Simulation summary

r2SCAN meta-GGA predicts that CdZn7Te8 [R3m, #160] has a calculated smallest direct gap of 1.336 eV.

DFT (PBEsol) predicts that RbLaS2 [R-3m, #166] (uniaxial [0001] strain of -1.6%) has a calculated smallest direct gap of 2.725 eV.

HSE06 hybrid DFT predicts that Ge5Si [P2/m] has a calculated smallest direct gap of 1.143 eV.

DFT-LDA predicts that TiZrS4 [P-3m1, #164] has a calculated smallest direct gap of 0.293 eV.

GW (G0W0 from LDA) predicts that NaCl-type KBr (at 2 GPa) has a calculated smallest direct gap of 7.177 eV. When KBr (rock salt, Fm-3m) at ambient pressure is measured, the band gap is 7.4 eV (mostly low-temperature values).

HSE06 hybrid DFT gives W3MoSe4Te4 [Pmm2] a calculated smallest direct gap of 1.341 eV.

DFT-LDA gives CsAuBr3 [I4/mmm] (on the lattice of CsAuI3) a calculated smallest direct gap of 0.542 eV. In the lab, unstrained CsAuBr3 (distorted perovskite, I4/mmm) shows an optical gap of 1.6 eV (optical reflectivity).

SCAN predicts that monoclinic HfO2 [P21/c] has a calculated smallest direct gap of 4.549 eV. When it is measured, the smallest direct gap is 5.61 eV (monoclinic, powder, 300 K, diffuse reflectance).

r2SCAN+D3(BJ) gives SiC [P3m1, #156] a calculated smallest direct gap of 3.318 eV. Experiment gives SiC (cubic, F-43m) a smallest direct gap of 6.0 eV (300 K).

HSE06@PBE gives a two-dimensional crystal of Pb2Si4As3P3 a calculated smallest direct gap of 1.809 eV.

HSE06 hybrid DFT predicts that w-BN [P6_3mc, #186] (under +3.38% shear between [1-100] and [11-20]) has a calculated smallest direct gap of 9.528 eV. Experimentally, BN (hexagonal layered, P63/mmc) has a smallest direct gap of 6.36 eV (film, 300 K, photocurrent excitation spectroscopy).

vdW-DF-cx predicts that wurtzite GaN [P6_3mc, #186] (uniaxial [11-20] strain of +1%) has a calculated smallest direct gap of 1.755 eV. When unstrained GaN (P63mc) is measured, the band gap is 3.39 eV (bulk).

HSE06@PBE predicts that YAH (YAlO3) has a calculated smallest direct gap of 5.746 eV.

HSE06@PBE gives Pb7S5Te2 [C2/m, #12] (uniaxial [010] strain of +1.5%) (remark: doubtful: the step to a band edge, which was taken from another method's bands, may not hold here) a calculated smallest direct gap of 0.614 eV.

HSE06 hybrid DFT predicts that MoSSe [P-6m2] has a calculated smallest direct gap of 1.363 eV.

PBE+D3(BJ) predicts that Zr2Br5Cl3 [P1] has a calculated smallest direct gap of 2.818 eV.

HSE03 gives wurtzite InP [P6_3mc, #186] a calculated smallest direct gap of 1.107 eV. Experimentally, InP (P63mc) has a band gap of 1.42 eV (nanostructure, 300 K, photoluminescence).

HSE06@PBE gives Al6As2PSb3 [Cm, #8] (under +2.25% shear between [100] and [010]) a calculated smallest direct gap of 0.987 eV.

HSE06@PBE gives GaAl5Sb3As3 [Pm, #6] (uniaxial [001] strain of +1%) a calculated smallest direct gap of 1.159 eV.

HSE06@PBE gives Mg2CdZnO4 [P4/mmm] a calculated smallest direct gap of 3.579 eV.

HSE06@PBE gives Ga3AlO6 [Cm, #8] (uniaxial [001] strain of +2%) a calculated smallest direct gap of 4.497 eV. In the lab, Al0.5Ga1.5O3 (alloy, monoclinic beta, C2/m) shows a band gap of 5.15 eV (film, XPS energy loss onset).

HSE06@PBE gives MgZnO2 [P3m1, #156] ((0001)-plane biaxial strain: -1%) a calculated smallest direct gap of 3.476 eV. In the lab, MgZnO2 (alloy, P63mc) shows a band gap of 4.5 eV (film).

PBEsol0 predicts that SnGe2O6 [C222, #21] (with the lattice vectors of Ti2SnO6) has a calculated smallest direct gap of 3.832 eV.

HSE06+D3(BJ) predicts that GeSi3O8 [Cmmm, #65] (uniaxial [010] strain of -1.5%) has a calculated smallest direct gap of 5.745 eV.